Ga2 N7 Sc3 Y2 in R3m, no. 160 was studied in HSE, where its computed electronic band gap equals 1.38 eV.

LiSeAsS in Cm was studied in r²SCAN (remark: doubtful), where its hole conductivity effective mass (directional harmonic mean) equals 0.336 m_0.

Within GGA-PBEsol, Mn4IrPdNi2 in Cmmm (at 10 GPa) is found to have a mean atomic volume of 11.1 Å³/atom.

Bi2 O8 Sb1 Ta1 in P2/c, no. 13 was studied in GGA-PBEsol, where its formation enthalpy equals -1.70 eV atom⁻¹.

Within PET-OMat-S (machine-learned potential), Al1 Pd5 in Cmmm, no. 65 is found to have a modulus of rigidity (Hill average) of 46.16 GPa, a Young's modulus E in the Hill approximation of 126.5 GPa, a ν$_{VRH}$ of 0.370, an aggregate compressional wave velocity V$_{P}$ of 4.664 km s⁻¹, a transverse elastic wave velocity in the polycrystal of 2.116 km s⁻¹ and a θ$_{D}$ from elastic constants of 287.9 K.

Ba1 La1 P1 Se1 in R3m, no. 160 was studied in RPA@r2SCAN, where its formation enthalpy equals -1.93 eV atom⁻¹.

Within r²SCAN, B1 C2 Sc2 W2 in P1, no. 1 is found to have a computed electronic band gap of 0.00 eV.

Co2 O3 Sr1 in Cmmm, no. 65 (applied [001]–[010] shear of +2.25%) was studied in PET-OMat-S (machine-learned potential), where its strain energy per atom equals 0.978 meV/atom and its shear component of the stress tensor equals 0.783 GPa.

Within PET-OMat-S (machine-learned potential), Rh7 Tl1 in Fm$\bar{3}$m, no. 225 is found to have an aggregate compressional wave velocity V$_{P}$ of 5.255 km s⁻¹, a transverse elastic wave velocity in the polycrystal of 2.836 km s⁻¹ and a θ$_{D}$ from elastic constants of 382.4 K.

Bi1 O4 Ta1 in C2/m, no. 12 was studied in MS0 (remark: doubtful: it includes the strain energy of another functional's geometry), where its formation enthalpy equals -1.94 eV atom⁻¹.

Co1 Cu1 O7 P2 in C2, no. 5 was studied in DFT-LDA (remark: doubtful: it includes the strain energy of another functional's geometry), where its formation enthalpy equals -1.84 eV atom⁻¹.

Within r²SCAN, O5 Ta2 in Pbam, no. 55 is found to have a computed E$_{g}$ (direct) of 3.469 eV. Measurements on O5 Ta2 (Amm2) find a band gap of 4.0 eV (powder, diffuse reflectance).

Within HSE, RhPdNi2Sn2 in P4mm (remark: doubtful: it includes the strain energy of another functional's geometry) is found to have a formation enthalpy of -0.41 eV atom⁻¹.

Within r2SCAN+D3(BJ), C1 O2 in Pbcn, no. 60 is found to have a m$_{e}$* of 0.71 m_0.

Cr4Al3 in I4/mmm (+1.6% biaxial strain in the (001) plane) was studied in r²SCAN (remark: doubtful), where its net magnetic moment μ equals 0.15 μB/atom.

La1 O1 Sc1 Se2 in P4/nmm, no. 129 was studied in HSE, where its computed E$_{g}$ (direct) equals 0.866 eV.

Ge1 Sc2 Ti1 in Cmcm, no. 63 was studied in r²SCAN, where its electronic density of states near the Fermi level (within about 0.2 eV) equals 0.460 states/eV per atom, its spin polarization ratio near the Fermi energy equals 18.95 %, its modulus of rigidity (Hill average) equals 47.38 GPa, its Young's modulus E in the Hill approximation equals 119.8 GPa, its largest atomic spin magnetic moment equals 1.879 Bohr magnetons and its ν$_{VRH}$ equals 0.264.

Na4Co3IrTe8 in R-3m was studied in GGA-PBEsol (remark: without LO-TO splitting), where its highest-frequency Γ mode without LO–TO splitting equals 248 cm-1.

Within r²SCAN, Nb3Si5C8 in P3m1 (at 8 GPa) is found to have a mean atomic volume of 11.4 Å³/atom.

Within rev-vdW-DF2, As1 I1 Te1 in P3m1, no. 156 (remark: without LO-TO splitting) is found to have a highest-frequency Γ mode without LO–TO splitting of 210 cm-1.

Within DFT-LDA, L21-TiNi$_{2}$Al ((001)-plane biaxial strain: +1.6%) is found to have an electronic density of states near the Fermi level (within about 0.2 eV) of 0.854 states/eV per atom, a mean Fermi speed of 2.858 10⁵ m/s, a strain energy per atom of 3.812 meV/atom and a mean in-plane stress σ$_{∥}$ (positive = tensile) of 3.294 GPa.

RaAs2O6 in P-31m was studied in PET-MAD-S 1.6 (machine-learned potential), where its modulus of rigidity (Hill average) equals 54.90 GPa, its Young's modulus E in the Hill approximation equals 140.6 GPa, its elastic modulus C$_{11}$ equals 225.8 GPa, its elastic modulus C$_{12}$ equals 80.49 GPa, its elastic modulus C$_{13}$ equals 60.97 GPa and its elastic modulus C$_{33}$ equals 137.3 GPa.

Within GGA-PBEsol, Ag1 Au1 Cs6 O2 in P$\bar{6}$m2, no. 187 is found to have a B$_{0}$ of 9 GPa.

Within DFT-LDA, PdNi3 in C2/m (no spin) (remark: doubtful: it includes the strain energy of another functional's geometry) is found to have a total energy minus that of the run with ferromagnetic starting moments of 43.82 meV per Ni atom.

Al2 Fe1 Mg1 Rh4 in P4/mmm, no. 123 was studied in r²SCAN, where its B$_{0}$ equals 193 GPa.

ordered WSe$_{0.75}$Te$_{1.25}$ in Cm, no. 8 was studied in rev-vdW-DF2, where its formation enthalpy equals -0.22 eV atom⁻¹.

As3 Ga1 In3 P1 in P3m1, no. 156 ((0001)-plane biaxial strain: -1.5%) was studied in HSE, where its computed electronic band gap equals 0.65 eV.

Within SevenNet-l3i5 (machine-learned potential), Cu3 Ni1 Pt2 in Pmmm, no. 47 is found to have a mean atomic volume of 13.0 Å³/atom.

Within r²SCAN, Hg3 S4 Sn1 in Pm$\bar{3}$m, no. 221 is found to have a mean atomic volume of 21.8 Å³/atom.

Within HSE, Cd2 Pb1 Se4 Zn1 in P1, no. 1 is found to have a computed E$_{g}$ (direct) of 2.256 eV.

Hg2 Pb1 Se1 Te2 in I4/mmm, no. 139 was studied in DFT-LDA, where its electronic density of states near the Fermi level (within about 0.2 eV) equals 0.407 states/eV per atom.

Within HSE, K3 O4 Rh1 in I4/mmm, no. 139 is found to have a largest atomic spin magnetic moment of 0.911 Bohr magnetons.